MgSe2 (Pnnm, #58), in the unit cell of MgTe2 by r²SCAN+D3(BJ)-ATM → computed E_gap 1.0 eV
Sr4SeTe2S (Cmmm, #65) by GGA-PBEsol → computed E_gap 1.7 eV
KVCl6 (F-43m) by AM05 → computed E_gap 0.9 eV
YVO4 (I41/amd, #141) by DD-r²SCANH → computed E_gap 5.6 eV; vs measured: band gap 3.5 eV
BaTiNb2O8 (P-3m1, #164) by DD-r²SCANH → computed E_gap 5.8 eV
MAX-phase V2GeC by r²SCAN → computed E_gap 0.0 eV; vs measured: band gap 0 eV (MAX phase, a metal, no gap)
CH2N4 (P1, #1), at a pressure of 2 GPa by HSE06+D3(BJ) → computed E_gap 6.5 eV
RhAsSe (P213, #198) by DD-RSH-CAM → computed E_gap 1.4 eV
In3GaN4 (P-43m) by HSEsol → computed E_gap 0.9 eV
Mg3CdTeS3 (R3m, #160) by HSE06 → computed E_gap 2.5 eV
Hf2Ge (I4/mcm), +3% uniaxial strain along [100] by r²SCAN → computed E_gap 0.0 eV; vs measured: unstrained Hf2Ge (I4/mcm): band gap 0 eV (metallic, no gap)
In3GaAs2P2 (Pmm2, #25) by HSE06 → computed E_gap 1.0 eV
Cd4SnS3Se2 (Imm2, #44), in the unit cell of Pb4SnS3Se2 by HISS (remark: doubtful) → computed E_gap 1.0 eV
MgPb4Se4S (Immm, #71) by HSE06 → computed E_gap 0.8 eV
Bi2O3 (R-3c, #167) by HSE06 → computed E_gap 3.4 eV; vs measured: Bi2O3 (phase not stated): band gap 2.8 eV (n-type)
KNaTl2I4 (P2/m, #10), [100] axis strained uniaxially by +3% by revM11 → computed E_gap 7.6 eV
Li2SnGeSe3S (Cm, #8), -1.6% (100) biaxial strain by HSE06 → computed E_gap 2.2 eV
CoPtW2P4 (P-3m1, #164), in the unit cell of CoNiW2P4 by HISS+SOC → computed E_gap 0.0 eV
W2SeS2Te (Cm, #8), uniaxial strain ∥ [001]: +1%, transverse dimensions constant by vdW-DF-cx → computed E_gap 0.5 eV
RbBrF2 (R-3m, #166) by HSE06 → computed E_gap 4.6 eV
Hf2ZrN (Cmmm, #65), uniaxial strain ∥ [010]: +2.4%, transverse dimensions constant by rMS-RPBEl → computed E_gap 0.0 eV
La3Zr2N4 (P-3m1, #164) by r²SCAN → computed E_gap 0.0 eV
InGa3P2As2 (R3m), +2.25% shear strain between [0001] and [1-100] by r²SCAN → computed E_gap 0.6 eV
ScInPbBr6 (P312, #149) by r²SCANh → computed E_gap 3.4 eV